Calculated properties

HfRu2Si in P4/mmm, tetragonal was studied in GGA-PBEsol (remark: doubtful: the cell and its end members may not have kept one structure), where its ΔE_mix vs. Pm-3m RuSi and Pm-3m RuHf equals -17.16 meV per atom. Within SevenNet-0 (machine-learned potential), AgAs2Ba2Cu in P-6m2, hexagonal is found to have a lowest q = 0 optical phonon frequency ν_opt (minus sign if imaginary) of 53.90 cm⁻¹. BiCs2Mg2P in P4mm, tetragonal was studied in r2SCAN+D4, where its volume equals 33.2 A^3/atom. Cs2F6GaRb in R-3, rhombohedral was studied in HSE06 hybrid DFT (remark: doubtful: it includes the strain energy of another functional's geometry), where its enthalpy of formation equals -2.92 eV/atom. ordered Mg1.75Zn0.25Sn in P-43m, cubic was studied in DFT-LDA, where its lowest q = 0 optical phonon frequency ν_opt (minus sign if imaginary) equals 32.25 cm⁻¹. ordered In0.5Ga0.5As0.5P0.5 in I2_12_12_1, orthorhombic was studied in HISS, where its calculated band gap equals 1.71 eV. ZnSbI in Cmcm was studied in revM11, where its calculated direct gap Eg,dir equals 6.059 eV. MgMn6Se5Te2 in R3m (on the lattice of MgZn6Se5Te2) was studied in HSE06 hybrid DFT, where its net spin moment equals 2.14 μB per atom. zinc-blende ZnTe ((111)-plane biaxial strain: +1.5%) was studied in Stillinger-Weber (force field), where its total energy per atom referenced to zero strain equals 3.505 meV per atom and its average in-plane stress (tensile positive) equals 1.341 GPa. Within r2SCAN+rVV10, Ge2SbScSe5 in P3m1, trigonal is found to have an enthalpy of formation of -0.66 eV/atom. Within WC, MgRh2W in P4/mmm, tetragonal is found to have a volume of 14.8 A^3/atom. Within MACE-MPA-0 (machine-learned potential), B2Sc4SeSn in P-6m2, hexagonal is found to have a volume of 19.1 A^3/atom. Within HSE06 hybrid DFT, Nb4V2C3 in P31m is found to have an electronic density of states near the Fermi level (within about 0.2 eV) of 0.263 states/eV per atom, a VRH shear modulus G of 95.94 GPa, a Hill-averaged Young's modulus of 254.6 GPa, an elastic modulus C11 of 435.3 GPa, an elastic modulus C12 of 182.1 GPa and an elastic modulus C13 of 130.1 GPa. Within HSE06 hybrid DFT, zinc-blende BeS in F-43m (-1.5% biaxial strain in the (110) plane) is found to have a calculated band gap of 3.97 eV. Experiment gives unstrained BeS (F-43m) a band gap of 5.5 eV. AgRbTe in P-6m2, hexagonal was studied in GGA-PBEsol, where its lowest q = 0 optical phonon frequency ν_opt (minus sign if imaginary) equals 61.25 cm⁻¹. YPd2CuGa2 in P-3m1 was studied in r2SCAN meta-GGA, where its theoretical density equals 8.160 g/cm³, its avg. NN distance rNN equals 2.639 Å, its cell length a equals 4.298 Å, its cell length c equals 6.421 Å and its mean distance between the copper site and the 14 closest atoms equals 2.854 Å. InLuScZn in I4/mmm, tetragonal ((110)-plane biaxial strain: -3%) was studied in GGA-PBEsol, where its lowest q = 0 optical phonon frequency ν_opt (minus sign if imaginary) equals 63.67 cm⁻¹. Pt3Au6ZnHg2 in Cmm2 (+1% biaxial strain in the (100) plane) was studied in r2SCAN meta-GGA, where its cell length a equals 4.037 Å, its lattice constant b equals 12.52 Å, its cell length c equals 8.217 Å, its theoretical density equals 17.87 g/cm³, its avg. NN distance rNN equals 2.775 Å and its shortest Hg nearest-neighbour distance equals 2.833 Å. Cu4NbPt in F-43m, cubic ((110)-plane biaxial strain: +0.8%) was studied in HSE06 hybrid DFT, where its calculated band gap equals 0.00 eV. Within HSE06 hybrid DFT, niobium(II) sulfide in P-6m2, hexagonal is found to have a volume of 15.3 A^3/atom. When it is measured, the volume is 15.55 Å³/atom (diffraction). Within GGA-PBEsol, AgGaHf4 in I422, tetragonal is found to have a bulk modulus B of 126 GPa. PtSeTe in Pmn2_1, orthorhombic was studied in GGA-PBEsol, where its enthalpy of formation equals -0.24 eV/atom. Mn3Co4Ge in I4/mmm (+1.6% biaxial strain in the (100) plane) was studied in HISS, where its calculated band gap equals 0.00 eV. Ba3WO6 in C2/m was studied in PET-OMat-S (machine-learned potential), where its VRH shear modulus G equals 21.33 GPa, its Hill-averaged Young's modulus equals 59.32 GPa, its isotropic Poisson ratio (VRH) equals 0.391, its polycrystalline longitudinal elastic wave velocity vl equals 4.283 km s⁻¹, its S-wave velocity of the polycrystalline material equals 1.814 km s⁻¹ and its elastic Debye temperature θD equals 234.2 K.